PBE predicts that cubic BiSb (bismuth antimonide) (F-43m) has a V/N of 45.6 Å³ per atom.
As measured, Mn2As (P4/nmm) has a volume of 14.86 Å³/atom (diffraction). PBEsol gives tetragonal Mn2As (dimanganese arsenide) (P4/nmm) (magnetic ordering: ferromagnetic) a V/N of 13.2 Å³ per atom.
LDA predicts that trigonal mercury zinc telluride (HgZnTe2) (P3m1) has a minimum optical phonon frequency ω_min at the Γ point (imaginary modes negative) of 26.71 1/cm.
Measurements on unstrained Ga2O3 (C2/m) find a volume of 10.44 Å³/atom (273 K, diffraction). PET-OMAD-S (machine-learned potential) gives beta-Ga2O3 (C2/m) (+2% uniaxial strain along [010]) a V/N of 10.7 Å³ per atom.
HSE06@PBE predicts that monoclinic Ge2SiN4 (Cc) (+2.4% [100]/[010] shear strain) has a calculated energy gap of 3.71 eV.
PBEsol gives rhombohedral Al2PAs (R3m) (+2.4% (0001) biaxial strain) a static εr of 11.4.
PBE predicts that rhombohedral PbSi6C7 (R3m) has a theoretical density of 4.731 g cm⁻³, a mean nearest-neighbour distance of 1.909 Å, a lattice parameter a of 3.181 Å, a unit cell dimension c of 55.23 Å and a ⟨d⟩ from the Pb site to its 4 NNs of 2.179 Å.
PBEsol predicts that tetragonal MnFe2Ni3 intermetallic (P4/mmm) (-1% (001) biaxial strain) has a lattice strain perpendicular to the (001) planes of 0.967 %.
HSE06 gives tetragonal Mn2SSe (P4mm) (+1.5% (001) biaxial strain) a net spin moment of 0.00 μB per atom.
rVV10 predicts that GeSiP2 (P3m1) has a formation enthalpy of -0.06 eV/atom.
Experimentally, unstrained MgO (cubic, Fm-3m) has a static permittivity of 9.6. PBEsol gives wurtzite MgO (P63mc) (+4.5% shear strain between [11-20] and [1-100]) a static εr of 6.1.
PBE predicts that cubic WCo2Al intermetallic (Fm-3m) (AFM, alternating (111) planes) has a net spin moment of 0.00 μB per atom.
PBEsol predicts that monoclinic FeCoPtNi intermetallic (P2/m) has a mean density of states in a window of roughly ±0.2 eV centred on EF of 0.876 states/eV per atom, an average electron speed at the Fermi level of 3.182 10⁵ m/s, a spin polarization near the Fermi level of -55.71 % and a maximum local spin moment of 2.837 Bohr magnetons.
PBEsol predicts that monoclinic SnSiO4 (C2) (+2.4% (010) biaxial strain) has a calculated energy gap of 2.30 eV.
PBE predicts that cubic barium zinc molybdenum oxide (Ba2ZnMoO6) (Fm-3m) (under 16 GPa) has a calculated lowest direct band-gap energy E_dir of 2.517 eV.
Experimentally, Ga2S3 (α, monoclinic, Cc) has an optical gap of 3.44 eV. PBE0@PBE gives rhombohedral Ga2S3 (gallium(III) sulfide) (R-3c) a calculated energy gap of 2.20 eV.
PBEsol gives trigonal Cu4Cl3Br (P3m1) a direction-averaged hole mass mh (harmonic mean) of 0.644 m_0.
PBE predicts that trigonal PbAl2CGe (P3m1) has a formation enthalpy of 0.17 eV/atom.
GLLB-SC predicts that monoclinic cadmium zinc telluride (CdZn3Te4) (Cm) (-1.5% (001) biaxial strain) has a calculated lowest direct band-gap energy E_dir of 1.756 eV.
PBE+D3(BJ) gives trigonal Mo2S2SeTe (P3m1) (+1.5% (0001) biaxial strain) a strain energy Es of 5.830 meV atom⁻¹ and a ⟨σ∥⟩ (tension positive) of 3.297 GPa.
r²SCAN+SOC predicts that hexagonal magnesium gallium antimonide (Mg6GaSb) (P-6m2) has a mean density of states in a window of roughly ±0.2 eV centred on EF of 0.387 states/eV per atom.
PBE+D3(BJ) predicts that monoclinic TaMoAs2Cl2 (Cm) (-2.4% [001] uniaxial strain) has a mean density of states in a window of roughly ±0.2 eV centred on EF of 0.492 states/eV per atom, a strain energy Es of 6.202 meV atom⁻¹ and a uniaxial normal stress (compression negative) of -4.193 GPa.
MACE-MPA-0 (machine-learned potential) gives rhombohedral copper zinc cadmium oxide (Cu8ZnCdO10) (R-3m) (remark: without LO-TO splitting) a top zone-centre optical mode of 417 1/cm.
PBEsol predicts that orthorhombic RuRhCo2Al4 intermetallic (Pmm2) has a formation enthalpy of -0.75 eV/atom.